Calculated properties

Task: estimate the DFT (LDA) result for the (111) surface of CaCl2 (Fm-3m) (7.6 Å film).
Answer: ionization energy 7.55 eV

Task: estimate the DFT (LDA) result for Sc2SeTe2 (R-3m) (remark: doubtful: it includes the strain energy of another functional's geometry).
Answer: formation energy -1.36 eV per atom

Task: estimate the SevenNet-l3i5 (machine-learned potential) result for ScGaAl₂N₄ (P4mm).
Answer: volume 9.6 Å³ per atom

Task: estimate the DFT-PBE result for the (001) surface of SnGeO4 (P21/c) (5.1 Å film).
Answer: mean distance to the nearest neighbour 1.864 Å, distance between the film's outermost nuclei 4.341 Å and shortest distance between two atoms 1.785 Å

Experiment gives WN (P-6m2) a formation enthalpy of -24.5 kJ/mol (δ, WC-type, 298 K).
Q: What does DFT-PBE give for δ-WN (P-6m2)?
A: The formation energy is -0.07 eV per atom.

Task: estimate the DFT-r2SCAN result for the (001) surface of AlTaO4 (P2/c) (9.8 Å film).
Answer: surface energy 1.72 J/m²

Task: estimate the DFT-PBE result for the (11-20) surface of La2YLuO6 (P3m1) (3.8 Å film).
Answer: surface energy 0.87 J/m²

Q: What does DFT-PBEsol give for the (101̄0) surface plane of delta′-NbN (d_slab = 7.7 Å)?
A: The density of states within about 0.2 eV of the Fermi level is 0.466 states/eV per atom.

Q: What does DFT (LDA) give for Ga5P3AsSb (Cm)?
A: The computed gap between filled and empty levels is 0.000 eV.

Experiment gives AgAlTe2 (I-42d) a band gap of 2.2 eV (chalcopyrite).
Task: estimate the PW91 result for AgAlTe2 (I-42d).
Answer: computed band gap 1.13 eV

Q: What does DFT-r2SCAN give for Pd incorporated on the Ni sublattice (PdNi) in PtNiSi₂ (Pmn2₁) (substituted fraction x = 1/8) (remark: doubtful: it includes the strain energy of another functional's geometry)?
A: The substitution energy is -0.16 eV.

Q: What does PET-OMat-S (machine-learned potential) give for the (010) surface plane of Ti₃MoCN (Imm2) (d_slab = 8.4 Å)?
A: The surface energy is 1.80 J/m².

Task: estimate the DFT-PBE result for Hf3Ge3N8 (R3).
Answer: lattice constant a 10.12 Å and lattice constant c 6.446 Å

Q: What does DFT-r2SCAN give for Y incorporated on the Mg sublattice (YMg) in ordered Mg₀.₄Zn₀.₆O (R3̄m) (substituted fraction x = 1/8)?
A: The lattice constant a is 3.057 Å, the lattice constant c is 37.06 Å, the mean distance from the doped site to its 6 nearest neighbours is 2.212 Å and the change in volume per atom is 4.719 %.

Experimentally, Cs2CdCl4 (Ruddlesden-Popper n=1, I4/mmm) has an optical gap of 4.91 eV (nanostructure, 11 nm, diffuse reflectance UV-vis).
Task: estimate the PW91 result for Ruddlesden–Popper Cs2CdCl4 (I4/mmm).
Answer: computed band gap 3.13 eV

Task: estimate the vdW-DF-C09 result for the (001) surface plane of W₂MoSi₆ (C222) (d_slab = 6.6 Å) (remark: doubtful: it includes the strain energy of another functional's geometry).
Answer: surface energy 2.59 J/m²

Task: estimate the HSE06@PBE result for ordered Hf₀.₅Zr₀.₅O₂ (Pc).
Answer: computed smallest direct gap 6.267 eV

Q: What does DFT-PBE give for Se substituting for Br in rock-salt NaBr (Fm-3m) (1 in 16)?
A: The substitution energy is 2.97 eV.

Task: estimate the PW91 result for Cs₂KTeH (P4/mmm).
Answer: computed band gap 1.62 eV

Q: What does DFT-PBEsol give for the (010) surface plane of Ga₃P₂As (Imm2) (d_slab = 17.5 Å)?
A: The electron affinity is 4.30 eV.

Task: estimate the PET-OMAD-S+D3(BJ) (machine-learned potential) result for Sc₅InN₆ (C2/m).
Answer: volume 11.1 Å³ per atom

Q: What does DFT-PBEsol give for a neutral Si-site vacancy (VSi) (site 1 of 4) in C₃Si₂ (R3m) (40-atom supercell)?
A: The computed widest gap near the Fermi level is 0.233 eV and the computed gap between filled and empty levels is 0.000 eV.

Q: What does DFT-PBE give for the (100) surface of WMoN2 (Imm2) (5.7 Å film)?
A: The work function is 4.43 eV.

Task: estimate the PET-OMat-S (machine-learned potential) result for an ultrathin sheet of HfTiS₂Se₂ (Pm) (1 layer thick) (remark: doubtful: it includes the strain energy of another functional's geometry).
Answer: formation energy -1.32 eV per atom